Computed values

We ran vdW-DF-C09 on FeSb₂ in Pnnm and found that its calculated band gap is 0.00 eV. Experimentally, it has a band gap of 0.03 eV (single crystal, thermally activated resistivity). When cubic AlBiO₃ is calculated with r2SCAN+rVV10, the ΔE_f is -2.33 eV per atom. When Th₂Co₁₇ in R3̄m (under uniaxial strain of +3% in the [112̄0] direction) is calculated with DFT-PBEsol, the total magnetic moment per atom is 1.22 Bohr magnetons per atom. Experimentally, unstrained Th2Co17 (Th2Zn17 type, R-3m) has a saturation moment per atom of 1.27 μB (0 K). When Hf₃Zr₂S₁₀ in P3̄m1 (shear strain of +3% between the [11̄00] and [112̄0] directions) is calculated with vdW-DF, the calculated smallest valence-to-conduction band gap at the same k-point is 1.303 eV. When AlSb in F-43m (at 4.5 GPa) is calculated with DFT-r2SCAN (remark: without LO-TO splitting), the ω_max(Γ) is 340 cm⁻¹. Measurements on AlSb (F-43m) at ambient pressure find a highest zone-centre phonon of 319 cm⁻¹ (infrared reststrahlen reflectivity). We ran GFN1-xTB (tight binding) on diamond cubic Sn (under uniaxial strain of +1.5% in the [111] direction) and found that its volume per atom is 34.6 Å³ per atom. When unstrained Sn (Fd-3m) is measured, the volume is 34.19 Å³/atom (diffraction). We ran DFT-PBE on K₃GaS₃ in P2₁/c and found that its volume per atom is 29.0 Å³ per atom. We ran DFT-PBE on post-perovskite CaIrO₃ (under an applied pressure of 16 GPa) and found that its volume per atom is 10.7 Å³ per atom. In experiments on CaIrO3 (Cmcm) at ambient pressure, the volume is 11.31 Å³/atom (205 K, diffraction). When CdZnS₂ in P3m1 is calculated with DFT-HSE06, the calculated band gap is 2.44 eV. When CuAg₂Sn in Fm3̄m is calculated with SevenNet-l3i5 (machine-learned potential) (remark: without LO-TO splitting), the ω_max(Γ) is 119 cm⁻¹. When Ba₂Sc₂MnO₆ in I4/mmm is calculated with DFT-PBEsol, the ΔE_f is -2.61 eV per atom. We ran PBEsol+D3 on a freestanding sheet of PbHgSe₂ (isotropic in-plane strain of +1.5%) and found that its ionization potential is 6.02 eV. When ZrSiC₂ in Pm is calculated with DFT-PBE (remark: doubtful: the gap is so narrow that the bands may be inverted), the directional harmonic mean hole mass ⟨1/m_h*⟩⁻¹ is 0.510 m_e. When PtWSe₄ in P2/m (under an applied pressure of 4 GPa) is calculated with rev-vdW-DF2, the volume per atom is 20.1 Å³ per atom. When hydrophilite (CaCl₂) is calculated with HSEsol, the calculated band gap is 7.00 eV. Experimentally, it has a band gap of 10.5 eV (single crystal, XPS and quantum yield). When H₄Pb₂CuO₄Cl₂ in P4mm (biaxially strained by -1% in the (001) plane) is calculated with DFT-PBEsol (remark: doubtful: the gap is so narrow that the bands may be inverted), the directional harmonic mean hole mass ⟨1/m_h*⟩⁻¹ is 2.355 m_e. When PbSbAsO6 in P-31c is calculated with DFT (LDA), the conduction-band effective mass is 0.36 m_e. When Cr₆CdGe in Pm3̄ is calculated with MACE-MPA-0 (machine-learned potential), the volume per atom is 12.9 Å³ per atom. When In₂Ga₃P₄As in Imm2 is calculated with DFT-PBE, the cell length a is 4.049 Å, the unit-cell parameter b is 4.049 Å, the unit-cell edge length c is 28.77 Å, the mass density is 4.490 g/cc, the mean nearest-neighbour distance is 2.463 Å and the d_min(In–first shell) is 2.547 Å. We ran PBE+D3(BJ) on NaP₂BiSe₆ in P2₁ and found that its directional harmonic mean hole mass ⟨1/m_h*⟩⁻¹ is 1.307 m_e. We ran DFT (LDA) on VTiCN in P4/mmm and found that its bulk elastic modulus is 328 GPa. We ran DFT-PBEsol on HfTiC₂ in P4/mmm and found that its lowest optical-branch frequency at the BZ center (negative for an imaginary mode) is 228.1 cm⁻¹. When orthorhombic Ca₂Si (under uniaxial strain of -3% in the [010] direction, other dimensions fixed) is calculated with HSE06@PBE, the calculated smallest valence-to-conduction band gap at the same k-point is 0.812 eV. Measurements on unstrained Ca2Si (Pnma) find a band gap of 0.9 eV (298 K, from conductivity slope or optical absorption edge, not stated which). When Pb₄HgS₄Se in Cm is calculated with DFT-PBEsol, the mean distance between the mercury site and the 6 closest atoms is 2.955 Å.